First-principles data

| crystal | space group | system | theory | remark | result | observed |
|---|---|---|---|---|---|---|
| InGa2Al4N7 | R3m | neutral V_Ga defect (site 1 of 2), 42-atom cell | TASK | - | total magnetic moment per cell 3 Bohr magnetons; highest spin magnetic moment among all atomic sites 0.561 Bohr magnetons | - |
| Ru4Ir4Co | I4/mmm | - | GGA-PBEsol | - | formation enthalpy 0.00 eV/atom | - |
| NiIn2 | Fddd | (010) facet, 11.7 Å film | r2SCAN+rVV10 | - | work function Φ 4.14 eV | - |
| L12 NbRu3 | Pm-3m | Mn_Nb defect, 1 in 8 | r2SCAN meta-GGA | doubtful | ΔE_sub 1.24 eV | - |
| Ca2PdAl3 | P63/mmc | (10-10) surface, 14.5 Å film | vdW-DF3-opt2 | doubtful | electronic density of states near the Fermi level (within about 0.2 eV) 0.436 states/eV per atom | - |
| ScPtGe | Pnma | (001) surface, 7.4 Å film | HSE06 hybrid DFT | doubtful: it includes the strain energy of another functional's geometry | specific surface energy 1.80 J m-2 | - |
| ordered PbS0.5Se0.5 | Cmmm | - | revPBE0 | - | theoretical width of the largest electronic gap close to EF 1.540 eV; theoretical HOMO-LUMO gap 1.540 eV | PbS0.5Se0.5 (alloy, Fm-3m): band gap 0.33 eV (300 K) |
| Fe2PdNi6 | - | slab cut parallel to the (001) plane, about 7 Å thick (on the ordered crystal's own axes) | SOGGA | - | electronic density of states near the Fermi level (within about 0.2 eV) 1.361 states/eV per atom; DOS spin polarization near EF -72.80 %; highest spin magnetic moment among all atomic sites 2.838 Bohr magnetons | - |
| CaAu4P2 | P4_2/mnm | - | MS-B86bl | doubtful: it includes the strain energy of another functional's geometry | formation enthalpy -0.30 eV/atom | - |
| sanmartinite (WZnO₄) | - | boron on the zinc site, substituted fraction x = 1/4 | GGA-PBEsol | doubtful | theoretical width of the largest electronic gap close to EF 2.014 eV | - |
| Ta2MoCo9 | P-3m1 | (0001) facet, 12.4 Å film | r2SCAN meta-GGA | - | work function Φ 5.07 eV | - |
| NbRuAu | Cmcm | - | GGA-PBEsol | - | formation enthalpy -0.16 eV/atom | - |